First-principles data

DFT-PBE predicts that SnGe2Se3 (I4/mmm) has a formation energy per atom of -0.27 eV per atom.
rVV10 gives CdB2ZrO6 (R-3) (+2% (0001) biaxial strain) a reciprocal of the direction-averaged inverse hole effective mass of 1.259 mₑ.
rev-vdW-DF2 gives WReS4 (P-6m2) (under an applied pressure of 3 GPa) a relative volume variation of -5.583 %.
DFT-PBEsol gives titanium(III) nitride (TiN) (Fm-3m) (at the lattice parameters of ZrN) a density of states within about 0.2 eV of the Fermi energy of 0.578 states/eV per atom, a mean Fermi speed of 5.535 10⁵ m/s, a Voigt–Reuss–Hill shear modulus of 86.62 GPa, a Young's modulus E in the Hill approximation of 195.6 GPa, a c12 of 55.48 GPa and a c44 of 127.8 GPa. Measurements on unstrained TiN (cubic, Fm-3m) find a shear modulus of 192 GPa. Measurements on unstrained TiN (rock-salt, Fm-3m) find a Young's modulus of 466 GPa.
AIREBO (force field) predicts that diamond (carbon) (+1% (001) biaxial strain) has a strain-induced change in total energy of 4.117 meV per atom and an average in-plane stress (tensile positive) of 11.43 GPa.
DFT (LDA) predicts that Cs2SnBrClI4 (I4mm) (+1.5% (001) biaxial strain) has a volume of 36.1 Å3/atom.
DFT-PBEsol gives Sn3Ge2SiN8 (C2/m) (+2% strain applied along the [001] axis) a strain-induced change in total energy of 4.461 meV per atom and an axial stress under uniaxial loading (tensile positive) of 6.373 GPa.
GLLB-SC gives Tl9Sb2AsS9 (P3m1) (+3% biaxial strain in the (11-20) plane, other dimensions held) a theoretical E_g (direct) of 3.029 eV.
DFT-PBE predicts that KCuZrS3 (Cmcm) (+1% (100) biaxial strain) has a cell parameter a of 3.755 Å, a cell parameter along the b axis of 14.49 Å, a lattice parameter c of 9.924 Å, a calculated density of 3.568 g/cc, an average distance from each atom to its closest neighbor of 2.512 Å and a min. S–1NN distance of 2.300 Å. Experiment gives KCuZrS3 (Cmcm) a = 3.73, b = 13.915, c = 9.754 Å (single crystal, 113 K, single-crystal X-ray diffraction, on the paper's own axes).
DFT-r2SCAN gives OsPb (P2_13) a wavenumber of the lowest-lying optical phonon at the Brillouin zone centre (negative if imaginary) of 46.76 cm⁻¹.
MS2 predicts that Ta2NbN3 (Cm) has a density of states within about 0.2 eV of the Fermi energy of 0.036 states/eV per atom.
MACE-MPA-0 (machine-learned potential) gives ScPb2TaO6 (Pmm2) (-1% (001) biaxial strain) a strain-induced change in total energy of 1.851 meV per atom and an average in-plane stress (tensile positive) of -2.010 GPa.
PBE+D4 predicts that GaAl2N3 (P63mc) (+1.8% shear strain between [1-100] and [0001]) has a reciprocal of the direction-averaged inverse hole effective mass of 0.792 mₑ.
DFT-r2SCAN predicts that Ni2ZnSi (Fm-3m) (at the lattice parameters of Ni2ZnGe) has a theoretical VBM–CBM gap of 0.00 eV.
DFT-PBEsol gives Mo2Zr2TiN5 (R-3m) a calculated density of 7.822 g/cc, an average distance from each atom to its closest neighbor of 2.170 Å, a cell parameter a of 3.099 Å, a lattice parameter c of 37.70 Å and a mean bond length between the Mo site and its 6 nearest neighbours of 2.174 Å.
DFT (LDA) predicts that rock-salt VN (Fm-3m) has a density of states within about 0.2 eV of the Fermi energy of 0.846 states/eV per atom.
GW (G₀W₀@PBE) gives ordered Mg0.5Zn0.5O (R3m) a theoretical E_g (direct) of 3.413 eV. As measured, Mg0.5Zn0.5O (alloy, P63mc) has a band gap of 4.5 eV (film).
DFT-PBEsol gives Pt4NiAl5 (P3m1) (at the lattice parameters of Pt4NiSi5) a density of states within about 0.2 eV of the Fermi energy of 0.419 states/eV per atom.
r2SCAN+rVV10 predicts that a nanosheet of GeBiSbTe4 (in-plane ε_xx = ε_yy = +2%) (remark: doubtful) has a valence band maximum below the vacuum level of 4.98 eV.
DFT-PBEsol predicts that c-boron nitride ((111) plane strained biaxially by +3%, remaining dimensions unchanged) has a static ε_r of 7.3. Experimentally, unstrained BN (F-43m) has a static permittivity of 6.8.
DFT-PBEsol predicts that HfSiC2 (P-4m2) has a c44 of 18.14 GPa, a Poisson's ratio (Hill) of 0.400, a longitudinal sound velocity v_l (polycrystalline) of 5.535 km/s, an aggregate shear-wave velocity V_S of 2.262 km/s and an elastic Debye temperature θ_D of 324.7 K.
PET-OMat-S (machine-learned potential) predicts that InB2N2P (Cm) has a volume of 15.6 Å3/atom.
AM05 gives GeSi3O8 (P3) (+2.4% biaxial strain in the (0001) plane, other dimensions held) a strain-induced change in total energy of 4.439 meV per atom and an average in-plane stress (tensile positive) of 1.805 GPa.
MACE-MPA-0+D3(BJ) (machine-learned potential) predicts that ZrGe2SiO8 (Cmmm) has a formation energy per atom of -2.45 eV per atom.
MACE-MPA-0 (machine-learned potential) gives CoFe (P-6m2) a formation energy per atom of 0.07 eV per atom.
DFT-PBE gives NaLiTaNbO6 (R3) (+3.6% (0001) biaxial strain) a theoretical E_g (direct) of 3.032 eV.
DFT-PBE predicts that RuPt4 (I4/mmm) (+0.75% (001) biaxial strain) has a (001) out-of-plane strain of -0.853 %.
PET-OMat-S (machine-learned potential) predicts that PdFe (P-6m2) has a c44 of 55.60 GPa, a Poisson's ratio (Hill) of 0.334, a longitudinal sound velocity v_l (polycrystalline) of 4.986 km/s, an aggregate shear-wave velocity V_S of 2.487 km/s and an elastic Debye temperature θ_D of 345.9 K.
DFT-PBEsol gives calcite-type FeBO3 (R-3c) (-0.8% uniaxial strain along [0001]) (remark: not the ground state) a volume of 8.9 Å3/atom. When unstrained FeBO3 (R-3c) is measured, the volume is 8.95 Å³/atom (diffraction).
revPBE predicts that Na2In2GeS6 (Cc) (+2.25% strain applied along the [100] axis) has a m_e* of 0.30 mₑ.
PBE+D3 gives In5Ga3Se5S3 (Pm) (+1% (001) biaxial strain) a strain-induced change in total energy of 1.429 meV per atom and an average in-plane stress (tensile positive) of 0.820 GPa.
MS2 predicts that LaAlZrO5 (Amm2) (at 6 GPa) (remark: doubtful) has a reciprocal of the direction-averaged inverse hole effective mass of 4.562 mₑ.